DFT results

| Formula | Space group | Functional | Remark | Formation energy from the elements [eV atom⁻¹] | experiment |
|---|---|---|---|---|---|
| tetragonal Ba2 O6 Ru1 Ta1 | No. 123 | GGA-PBE | - | -2.5 | - |
| trigonal Mo2 P4 Ta1 W1 | No. 156 | GGA-PBEsol | - | 0.0 | - |
| trigonal In2 O3 | No. 164 | MACE-MPA-0 (machine-learned potential) | - | -1.6 | In2 O3 (bixbyite, Ia-3): formation enthalpy = -926 kJ/mol, or -1.92 eV/atom |
| tetragonal Mg1 O3 Zn2 | No. 119 | GGA-PBE | doubtful: it includes the strain energy of another functional's geometry | -1.8 | - |
| trigonal C1 V2 | No. 164 | MACE-MPA-0 (machine-learned potential) | - | -0.5 | C1 V2 (phase not stated): formation enthalpy = -147.28 kJ/mol (298 K) |
| monoclinic Ga1 In1 N6 Sc4 | No. 6 | GGA-PBEsol | - | -1.3 | - |
| trigonal S3 Se3 Ti1 Zr2 | No. 156 | SevenNet-0 (machine-learned potential) | doubtful: it includes the strain energy of another functional's geometry | -1.3 | - |
| monoclinic Ag1 F6 Li1 Mn2 | No. 11 | PBE+U | - | -2.6 | - |
| trigonal Bi2 Ge1 In2 Se7 | No. 164 | SevenNet-0 (machine-learned potential) | doubtful: it includes the strain energy of another functional's geometry | -0.4 | - |
| Pb3Ge5 | P3m1 | GGA-PBE | - | 0.2 | - |
| tetragonal Hf2 N5 Ti2 Zr1 | No. 139 | vdW-DF | doubtful: it includes the strain energy of another functional's geometry | -1.9 | - |
| MoPt2-type VPt2 | No. 71 | vdW-DF-cx | - | -0.6 | formation enthalpy = -111.6 kJ/mol (direct synthesis calorimetry at 1473 K) |
| GaB7N7P | Imm2 | MACE-MPA-0 (machine-learned potential) | doubtful: it includes the strain energy of another functional's geometry | -0.4 | - |
| monoclinic N6 Ti5 Zr1 | No. 12 | r²SCAN | doubtful: it includes the strain energy of another functional's geometry | -1.9 | - |
| monoclinic Fe1 Ni1 S2 Sb2 | No. 6 | GGA-PBE | doubtful | -0.1 | - |
| trigonal Hf2 Se8 Sn1 V1 | No. 164 | PBE+D3(BJ) | - | -0.9 | - |
| trigonal S4 Sn1 Ti1 | No. 164 | r2SCAN+rVV10 | - | -1.1 | - |
| orthorhombic Cr1 Ge2 Hg2 | No. 44 | GGA-PBEsol | - | 0.4 | - |
| Au2Cl3 | R-3c | PBE+D3(BJ) | doubtful: it includes the strain energy of another functional's geometry | -0.1 | - |
| rhombohedral As1 In7 P6 | No. 160 | GGA-PBEsol | - | -0.2 | - |
| orthorhombic Ag4 In1 | No. 68 | TPSS | doubtful: it includes the strain energy of another functional's geometry | 0.1 | - |
| monoclinic Pb1 Si5 | No. 10 | PET-OMAD-S (machine-learned potential) | - | 0.2 | - |
| rhombohedral Bi1 P1 Se1 Te2 | No. 160 | PET-OMat-S+D3(BJ) (machine-learned potential) | - | -0.1 | - |
| tetragonal Hf1 O2 | No. 87 | SevenNet-0 (machine-learned potential) | doubtful | -3.5 | Hf1 O2 (monoclinic, P21/c): formation enthalpy = -1144.7 kJ/mol, or -3.9547 eV/atom (298 K) |
| NiW | P4/mmm | r²SCAN | - | 0.1 | - |
| hexagonal Al1 As3 Lu2 | No. 187 | GGA-PBE | doubtful: it includes the strain energy of another functional's geometry | -0.9 | - |
| orthorhombic Au1 H4 K3 O4 | No. 44 | GGA-PBE | doubtful: it includes the strain energy of another functional's geometry | -1.0 | - |
| rhombohedral Co3 Mn1 Pb1 Sn3 | No. 146 | r²SCAN | doubtful: it includes the strain energy of another functional's geometry | 0.3 | - |
| tetragonal Hf1 N4 V1 Zr2 | No. 99 | BLYP | doubtful: it includes the strain energy of another functional's geometry | -1.5 | - |
| tetragonal Fe2 Mn1 Ni9 | No. 123 | GGA-PBEsol | doubtful: it includes the strain energy of another functional's geometry | -0.1 | - |
| trigonal In4 S1 Se2 Te1 | No. 156 | r2SCAN+D3(BJ) | doubtful: it includes the strain energy of another functional's geometry | -0.6 | - |
| cubic Ba1 Cr2 O6 Sr1 | No. 225 | GGA-PBE | not the ground state; doubtful: it includes the strain energy of another functional's geometry | -2.5 | - |